Computed values

With GW (G0W0@r2SCAN), we obtain for Ba$_{4}$SnS$_{5}$ [No. 79] a theoretical bandgap energy of 3.13 eV.
Calculations on MgZn2V3O8 [P-1] with r2SCAN+U yield a largest local moment of 1.48 Bohr magnetons, a saturation magnetisation μ_0M_s of 0.00 T and a min(E$_{non}$-FM) − E$_{FM}$ of -3 meV per magnetic atom.
With r²SCAN, we obtain for Li2CuTaSe4 [P-42m] an ion-clamped dielectric constant (r²SCAN) of 4.21.
Calculations on monoclinic silicon arsenide [No. 12] with r²SCAN yield a theoretical bandgap energy of 1.47 eV. In the lab, it shows a band gap of 1.45 eV (powder, diffuse reflectance).
Calculations on CaSc$_{2}$F$_{8}$ [No. 12] with r²SCAN yield a volume per atom of 11.0 Å³/atom.
With r2SCAN+U, we obtain for Rb7Mn2F11 [Cmmm] a largest local moment of 4.18 Bohr magnetons, a saturation magnetisation μ_0M_s of 0.00 T and a min(E$_{non}$-FM) − E$_{FM}$ of -21 meV per magnetic atom.
With r2SCAN+rVV10, we obtain for NbNBr [No. 59] an enthalpy of formation of -1.17 eV/atom.
With r²SCAN, we obtain for Tl$_{4}$WO$_{5}$ [No. 9] a volume per atom of 23.9 Å³/atom.
Calculations on Na$_{2}$Mn$_{2}$OS$_{2}$ [No. 139] with r²SCAN yield a crystallographic density D$_{x}$ of 3.29 g/cc, a decomposition energy (negative if stable) of 24 meV per atom and a cohesive energy of 3.91 eV/atom.
With r²SCAN, we obtain for Na$_{2}$CuCoF$_{6}$ [No. 14] a bipolar splitting energy of 0.00 eV.
With r²SCAN, we obtain for Rh$_{2}$CuIn [No. 225] a total magnetic moment per atom of 0.00 μB/atom.
With r2SCAN0, we obtain for Cs2NaErF6 [Fm-3m] (remark: 4f levels left out) a theoretical bandgap energy of 10.66 eV.
Calculations on K$_{3}$Fe$_{4}$Cl$_{12}$ [No. 6] with r2SCAN+U+rVV10 (remark: the magnetic order is undecided) yield a largest local moment of 3.90 Bohr magnetons, a saturation magnetisation μ_0M_s of 0.19 T, an abs(P(E$_{F}$)) of 59 % and a min(E$_{non}$-FM) − E$_{FM}$ of -2 meV per magnetic atom.
Calculations on NiPdTe [Pnma] with r²SCAN yield an enthalpy of formation of -0.24 eV/atom.
Calculations on AgBiSn2Se4 [C2/m] with HSEsol yield a total magnetic moment per atom of 0.00 μB/atom.
With r²SCAN, we obtain for MgTaIrPt [No. 8] a volume per atom of 16.4 Å³/atom.
Calculations on LiOH·4H2O [P1] with r²SCAN yield a total magnetic moment per atom of 0.00 μB/atom.
With r²SCAN, we obtain for LaCuO(BO$_{3}$) [No. 174] an enthalpy of formation of -2.49 eV/atom.
Calculations on KPdIrF$_{7}$ [No. 15] with r²SCAN yield a total magnetic moment per atom of 0.00 μB/atom.
With r²SCAN, we obtain for La9Rh2Si2P7 [I4/mmm] a crystallographic density D$_{x}$ of 5.49 g/cc, a decomposition energy (negative if stable) of 8 meV per atom, a cohesive energy of 5.55 eV/atom and a total density of states (TDOS) at E$_{F}$ of 0.20 per eV per atom.
With r2SCAN+U, we obtain for Ac$_{2}$MnTcO$_{6}$ [No. 225] a crystallographic density D$_{x}$ of 8.73 g/cc and a decomposition energy (negative if stable) of 17 meV per atom.
Calculations on KMn$_{2}$H$_{5}$ [No. 150] with r²SCAN yield a largest local moment of 3.26 Bohr magnetons, a saturation magnetisation μ_0M_s of 0.00 T and a min(E$_{non}$-FM) − E$_{FM}$ of -164.8 meV per magnetic atom.
Calculations on lutetium oxysulfate (Lu$_{2}$O$_{2}$(SO$_{4}$)) [No. 15] with r²SCAN yield a volume per atom of 11.2 Å³/atom.
Calculations on Ge$_{2}$As$_{4}$Te$_{3}$ [No. 164] with r2SCAN+rVV10 yield an enthalpy of formation of 0.01 eV/atom.
With r²SCAN, we obtain for GdFe$_{4}$Si$_{4}$ [No. 129] a volume per atom of 13.0 Å³/atom.
With AFQMC on cohesion (against r2SCAN+rVV10), we obtain for thallium(I) chloride (TlCl) [No. 221] an AFQMC correction to the cohesive energy of -0.03 eV/atom.
With HSEsol, we obtain for Na2AgP [Cmcm] a theoretical minimum direct band gap of 1.23 eV, a crystallographic density D$_{x}$ of 3.62 g/cc and a decomposition energy (negative if stable) of -59 meV per atom.
With r2SCAN+D4, we obtain for phosphorus trifluoride (PF$_{3}$) [No. 62] a crystallographic density D$_{x}$ of 2.13 g/cc and a decomposition energy (negative if stable) of 39 meV per atom.
Calculations on Sr$_{2}$BN$_{2}$Cl [No. 166] with G0W0@r2SCAN, before the exciton yield a theoretical fundamental gap from G0W0 without electron–hole interaction of 4.44 eV.
With r²SCAN, we obtain for Li3SbS4 [P-43m] a crystallographic density D$_{x}$ of 1.96 g/cc and a cohesive energy of 3.28 eV/atom.
With r²SCAN, we obtain for a (111) slab of La$_{3}$Tl [No. 221] a WF of 3.06 eV.
Calculations on ordered Sr$_{0.5}$Ca$_{0.5}$N [No. 12] with r²SCAN yield a theoretical minimum direct band gap of 0.77 eV.